We ran r²SCAN on Ga₄BAs₅ [R3m, #160] and found that its theoretical widest DOS gap near the Fermi level EF is 0.219 eV and its theoretical E_gap (HOMO-LUMO) is 0.219 eV. When a neutral Te vacancy (site 1 of 3) in a sheet of Sb₄Se₃Te₃ (20-atom simulation cell) is calculated with r²SCAN, the theoretical widest DOS gap near the Fermi level EF is 0.578 eV and the theoretical E_gap (HOMO-LUMO) is 0.578 eV. When a Bi substitutional on Te (next to 4 Y) in Y₂SrTe₄ [Cmcm, #63] (substituted fraction x = 1/16) is calculated with HSE (remark: doubtful: a hybrid seldom loses a moment, so this one has probably kept a false state from its start), the theoretical widest DOS gap near the Fermi level EF is 0.476 eV, the theoretical E_gap (HOMO-LUMO) is 0.000 eV, the M_tot per cell is 0.000 Bohr magnetons and the largest local magnetic moment (spin contribution) is 0.000 Bohr magnetons. When Cd₅S₂Se₃ [C2, #5] is calculated with HSE, the theoretical widest DOS gap near the Fermi level EF is 1.680 eV and the theoretical E_gap (HOMO-LUMO) is 1.680 eV. We ran HISS on BaScCuTe3 [Cmcm] and found that its theoretical widest DOS gap near the Fermi level EF is 1.157 eV and its theoretical E_gap (HOMO-LUMO) is 1.157 eV. When a Ni substitutional on Zn in zinc tungsten oxide [P2/c, #13] (substituted fraction x = 1/4) is calculated with HSEsol, the theoretical widest DOS gap near the Fermi level EF is 4.306 eV, the theoretical E_gap (HOMO-LUMO) is 4.306 eV, the M_tot per cell is 2 Bohr magnetons and the largest local magnetic moment (spin contribution) is 1.754 Bohr magnetons. We ran GW (G₀W₀@r2SCAN) on a neutral Nb-on-Ta antisite in Li2TaNbO6 [Pmm2] (40-atom cell) and found that its theoretical widest DOS gap near the Fermi level EF is 3.625 eV and its theoretical E_gap (HOMO-LUMO) is 3.625 eV. When neutral interstitial O in monoclinic NiMnLa₂O₆ (40-atom simulation cell) is calculated with CAM-B3LYP, the theoretical widest DOS gap near the Fermi level EF is 5.708 eV, the theoretical E_gap (HOMO-LUMO) is 5.708 eV, the M_tot per cell is 20 Bohr magnetons and the largest local magnetic moment (spin contribution) is 2.771 Bohr magnetons. Measurements on undoped NiMnLa2O6 (monoclinic B-site ordered double perovskite, P21/c) find a band gap of 1.42 eV (ceramic, UV-visible absorption). When a Sb substitutional on Pb in Pb₂GaLiO₆ [P3̄1m, #162] (substituted fraction x = 1/6) is calculated with r²SCAN, the theoretical widest DOS gap near the Fermi level EF is 0.629 eV and the theoretical E_gap (HOMO-LUMO) is 0.000 eV. When an Y substitutional on Ca in calcium dioxide [C2/c, #15] (5.56% Y-doped) is calculated with HSE, the theoretical widest DOS gap near the Fermi level EF is 3.514 eV and the theoretical E_gap (HOMO-LUMO) is 0.000 eV. We ran HISS on a Si substitutional on Al in AlCrZnS₄ [Imma, #74] (substituted fraction x = 1/4) (remark: doubtful: the moment doesn't fit the electron count, so bands are partly filled on this k-mesh) and found that its theoretical widest DOS gap near the Fermi level EF is 1.804 eV, its theoretical E_gap (HOMO-LUMO) is 0.000 eV, its M_tot per cell is 11.5 Bohr magnetons and its largest local magnetic moment (spin contribution) is 2.953 Bohr magnetons. When a Se substitutional on S in AlSCl [C2/m, #12] (substituted fraction x = 1/12) is calculated with r2SCAN+D3(BJ), the theoretical widest DOS gap near the Fermi level EF is 4.288 eV and the theoretical E_gap (HOMO-LUMO) is 4.288 eV.